Simulation summary

InN4Sc3 (space group No. 69), neutral In-site vacancy, 32-atom cell | LDA | calculated largest energy gap near the Fermi level: 0.707 eV | calculated HOMO-LUMO energy gap ΔEHL: 0.000 eV
O10Ta3V (space group No. 81), neutral Ta-site vacancy (4-fold site), 28-atom cell | PBE+U | calculated largest energy gap near the Fermi level: 0.675 eV | calculated HOMO-LUMO energy gap ΔEHL: 0.186 eV
Al5As3P2 (space group No. 160) | PBE+D3 | calculated largest energy gap near the Fermi level: 1.371 eV | calculated HOMO-LUMO energy gap ΔEHL: 1.371 eV
skippenite (Bi2Se2Te), neutral Se-site vacancy, 35-atom cell | HSE06 | calculated largest energy gap near the Fermi level: 0.739 eV | calculated HOMO-LUMO energy gap ΔEHL: 0.739 eV [measured: undoped Bi2Se2Te (alloy, R-3m): band gap 0.25 eV (ARPES at 10-80 K)]
MgO2Zn (space group No. 166), neutral O-site vacancy, 28-atom cell | PBE | calculated largest energy gap near the Fermi level: 2.246 eV | calculated HOMO-LUMO energy gap ΔEHL: 2.246 eV [measured: Mg0.5Zn0.5O (alloy): band gap 4.5 eV (film)]
chromium oxide bromide (space group No. 59), neutral Br-site vacancy, 24-atom cell | PBE0 | calculated largest energy gap near the Fermi level: 2.238 eV | calculated HOMO-LUMO energy gap ΔEHL: 2.238 eV | net spin magnetisation per cell: 25 μ_B | maximum local spin moment: 3.302 μ_B
boron monophosphide (space group No. 119), substitutional S on the P site, under +1.6% of biaxial strain in the (001) plane, 1 in 16 | GFN1-xTB (tight binding) | calculated largest energy gap near the Fermi level: 1.994 eV | calculated HOMO-LUMO energy gap ΔEHL: 0.000 eV [measured: undoped BP (F-43m): band gap 2.0 eV (300 K)]
Cd2SSe2Zn (space group No. 8) | PBEsol | calculated largest energy gap near the Fermi level: 0.722 eV | calculated HOMO-LUMO energy gap ΔEHL: 0.722 eV
GeN4Si2 (space group No. 9) | HSE06 | calculated largest energy gap near the Fermi level: 5.015 eV | calculated HOMO-LUMO energy gap ΔEHL: 5.015 eV
Al3As4Ga2Sb (space group No. 8), substitutional Si on the Ga site (next to 1 As and 3 Sb), 1 in 6 | PBE+D3(BJ) | calculated largest energy gap near the Fermi level: 0.462 eV | calculated HOMO-LUMO energy gap ΔEHL: 0.000 eV
Mo3Se7TeW (space group No. 1), substitutional As on the Se site (site 1 of 7), 1 in 14 | GFN1-xTB (tight binding) | calculated largest energy gap near the Fermi level: 0.404 eV | calculated HOMO-LUMO energy gap ΔEHL: 0.000 eV
AlAs3In2 (space group No. 156), neutral As-site vacancy (next to 4 In), 24-atom cell | PBE0 | calculated largest energy gap near the Fermi level: 0.347 eV | calculated HOMO-LUMO energy gap ΔEHL: 0.000 eV
B2Te5 (space group No. 87), substitutional Zn on the B site, 1 in 8 | PBEsol | calculated largest energy gap near the Fermi level: 0.846 eV | calculated HOMO-LUMO energy gap ΔEHL: 0.000 eV
cadmium dibromide, substitutional Ga on the Cd site in a sheet, 1 in 12 | HSE06 | calculated largest energy gap near the Fermi level: 2.173 eV | calculated HOMO-LUMO energy gap ΔEHL: 1.093 eV | net spin magnetisation per cell: 1 μ_B | maximum local spin moment: 0.402 μ_B
scheelite lanthanum orthoniobate, substitutional Ba on the La site, 1 in 4 | PBE | calculated largest energy gap near the Fermi level: 4.129 eV | calculated HOMO-LUMO energy gap ΔEHL: 0.000 eV [measured: undoped LaNbO4 (monoclinic fergusonite, C2/c): band gap 4.35 eV (powder, UV-vis diffuse reflectance)]
BGa2P3 (space group No. 9) | LDA | calculated largest energy gap near the Fermi level: 0.955 eV | calculated HOMO-LUMO energy gap ΔEHL: 0.955 eV
Ga3Al2As4Sb (space group Cm), P substituting for As (site 2 of 4), 1 in 12 | HSE06+D3(BJ) | calculated largest energy gap near the Fermi level: 0.477 eV | calculated HOMO-LUMO energy gap ΔEHL: 0.477 eV
MgCd5S3Se3 (space group P3m1), neutral H interstitial, 36-atom cell | WC (remark: doubtful: the moment doesn't fit the electron count, so bands are partly filled on this k-mesh) | calculated largest energy gap near the Fermi level: 0.724 eV | calculated HOMO-LUMO energy gap ΔEHL: 0.000 eV
schafarzikite-type zinc antimonite, neutral Li interstitial defect, 28-atom cell | revPBE | calculated largest energy gap near the Fermi level: 2.471 eV | calculated HOMO-LUMO energy gap ΔEHL: 0.000 eV
stannite-type copper zinc tin selenide | PBE+D3 | calculated largest energy gap near the Fermi level: 0.241 eV | calculated HOMO-LUMO energy gap ΔEHL: 0.000 eV [measured: Cu2ZnSnSe4 (kesterite, I-4): band gap 1.05 eV (300 K, direct)]
C4SiSn3 (space group No. 215) | HSE06@PBE | calculated largest energy gap near the Fermi level: 2.474 eV | calculated HOMO-LUMO energy gap ΔEHL: 2.474 eV
Bi2InS2SbTe4, free-standing 2D crystal | r2SCAN | calculated largest energy gap near the Fermi level: 1.081 eV | calculated HOMO-LUMO energy gap ΔEHL: 1.081 eV
rock-salt thallium monobromide (space group No. 225), neutral H interstitial defect, 32-atom cell | PBE | calculated largest energy gap near the Fermi level: 1.595 eV | calculated HOMO-LUMO energy gap ΔEHL: 0.190 eV [measured: undoped TlBr (CsCl type, Pm-3m): band gap 2.68 eV]
SSb2Te2 (space group No. 1), neutral Te-on-S antisite (site 1 of 3), 30-atom cell | r2SCAN+D3(BJ) | calculated largest energy gap near the Fermi level: 0.303 eV | calculated HOMO-LUMO energy gap ΔEHL: 0.303 eV